First-principles data

compound & space group & system & expt. & theory & result \\
\hline
MoRhAl2 & P4/mmm & - & - & r2SCAN & C13 137.1 GPa; C33 331.7 GPa; C44 115.5 GPa; Poisson's ratio (Voigt–Reuss–Hill average) 0.278; polycrystalline longitudinal elastic wave velocity v_l 6.652 km s⁻¹; speed of sound (shear waves, polycrystal) 3.689 km s⁻¹ \\
ordered AlSb0.75As0.25 & R3m & - & - & PBE & C13 26.24 GPa; C33 106.8 GPa; C44 28.12 GPa; Poisson's ratio (Voigt–Reuss–Hill average) 0.249; Vickers hardness (empirical model) 4.769 GPa; polycrystalline longitudinal elastic wave velocity v_l 4.875 km s⁻¹ \\
WAlN2 & P3m1 & - & - & PBEsol & C13 161.8 GPa; C33 576.6 GPa; C44 70.07 GPa; directionally averaged bare plasma frequency 3.465 eV; ω_p (basal plane) 3.227 eV; c-axis Drude plasma frequency 3.898 eV \\
B4 zinc(II) oxide & - & (0001) biaxial strain, ε = -1% & unstrained ZnO (P63mc): C13 105.1 GPa (single crystal, 300 K), C44 42.47 GPa (single crystal, 300 K), Poisson's ratio 0.358 (single crystal); unstrained ZnO (wurtzite, P63mc): C33 209.5 GPa (298 K) & PBEsol & C13 118.0 GPa; C33 236.2 GPa; C44 33.35 GPa; energy relative to the unstrained structure 2.043 meV/atom; average in-plane stress (tensile positive) -2.111 GPa; Poisson's ratio (Voigt–Reuss–Hill average) 0.384 \\
AgCuAl & P3m1 & - & - & PBEsol & C13 81.20 GPa; C33 221.1 GPa; C44 37.70 GPa; directionally averaged bare plasma frequency 7.629 eV; ω_p (basal plane) 7.363 eV; c-axis Drude plasma frequency 8.134 eV \\
ZrVC2 & P4/mmm & - & - & PBEsol & C13 109.0 GPa; C33 578.0 GPa; C44 163.2 GPa; directionally averaged bare plasma frequency 4.617 eV; ω_p (basal plane) 4.161 eV; c-axis Drude plasma frequency 5.415 eV \\
B4PAsSb2 & I-42m & - & - & PBEsol & C13 70.02 GPa; C33 244.3 GPa; C44 124.3 GPa; Poisson's ratio (Voigt–Reuss–Hill average) 0.170; Vickers hardness (empirical model) 16.10 GPa; polycrystalline longitudinal elastic wave velocity v_l 7.046 km s⁻¹ \\
BGaP2 & R3m & - & - & r2SCAN & C13 49.88 GPa; C33 292.2 GPa; C44 78.46 GPa; Poisson's ratio (Voigt–Reuss–Hill average) 0.201; Vickers hardness (empirical model) 12.80 GPa; polycrystalline longitudinal elastic wave velocity v_l 7.783 km s⁻¹ \\
TiAgCu2 & I-4m2 & - & - & PBEsol & C13 136.8 GPa; C33 173.3 GPa; C44 83.87 GPa; directionally averaged bare plasma frequency 3.888 eV; ω_p (basal plane) 4.319 eV; c-axis Drude plasma frequency 2.836 eV \\
VMoCSi & P3m1 & - & - & PBEsol & C13 165.9 GPa; C33 471.7 GPa; C44 176.4 GPa; directionally averaged bare plasma frequency 3.695 eV; ω_p (basal plane) 3.794 eV; c-axis Drude plasma frequency 3.489 eV \\
TaNbC2 & P-3m1 & - & - & LDA & C13 210.4 GPa; C33 660.9 GPa; C44 147.8 GPa; Poisson's ratio (Voigt–Reuss–Hill average) 0.268; polycrystalline longitudinal elastic wave velocity v_l 7.071 km s⁻¹; speed of sound (shear waves, polycrystal) 3.981 km s⁻¹ \\
NaGe2 & P-3m1 & - & - & LDA & C13 18.16 GPa; C33 36.27 GPa; C44 10.16 GPa; Poisson's ratio (Voigt–Reuss–Hill average) 0.289; polycrystalline longitudinal elastic wave velocity v_l 3.824 km s⁻¹; speed of sound (shear waves, polycrystal) 2.082 km s⁻¹ \\
InBN2 & P-4m2 & - & - & PBEsol & C13 154.7 GPa; C33 428.6 GPa; C44 119.3 GPa; Poisson's ratio (Voigt–Reuss–Hill average) 0.278; polycrystalline longitudinal elastic wave velocity v_l 7.602 km s⁻¹; speed of sound (shear waves, polycrystal) 4.213 km s⁻¹ \\
TiHfCN & P4/mmm & - & - & r2SCAN & C13 113.6 GPa; C33 531.6 GPa; C44 183.4 GPa; directionally averaged bare plasma frequency 6.024 eV; ω_p (basal plane) 6.010 eV; c-axis Drude plasma frequency 6.051 eV \\
Pt2CuAl & P4/mmm & - & - & PBEsol & C13 184.9 GPa; C33 281.1 GPa; C44 113.1 GPa; Poisson's ratio (Voigt–Reuss–Hill average) 0.316; polycrystalline longitudinal elastic wave velocity v_l 4.865 km s⁻¹; speed of sound (shear waves, polycrystal) 2.526 km s⁻¹ \\
zinc silicon nitride & R3m & - & - & vdW-DF & C13 65.69 GPa; C33 316.1 GPa; C44 66.77 GPa; Poisson's ratio (Voigt–Reuss–Hill average) 0.263; polycrystalline longitudinal elastic wave velocity v_l 7.678 km s⁻¹; speed of sound (shear waves, polycrystal) 4.357 km s⁻¹ \\